With PBEsol, we obtain for TiZnCdSe4 (space group I-4, #82) (under biaxial strain of -3% in the (001) plane) a strain perpendicular to the (001) plane of 3.934 %.
With GLLB-SC, we obtain for Cu2CsBr3 (space group Cmcm, #63) an electron effective mass m* of 0.39 m₀.
Calculations on GaTe (space group P63/mmc) (on the lattice of GaSe) with PBE+D3(BJ) (remark: without LO-TO splitting) yield a highest Γ-point phonon frequency of 328 cm-1. Experiment gives unstrained GaTe (monoclinic, C2/m) a highest zone-centre phonon of 283.8 cm⁻¹ (angle-resolved polarized Raman).
Calculations on Pd2SrAs2 (space group I4/mmm, #139) with r2SCAN (remark: without LO-TO splitting) yield a highest Γ-point phonon frequency of 197 cm-1.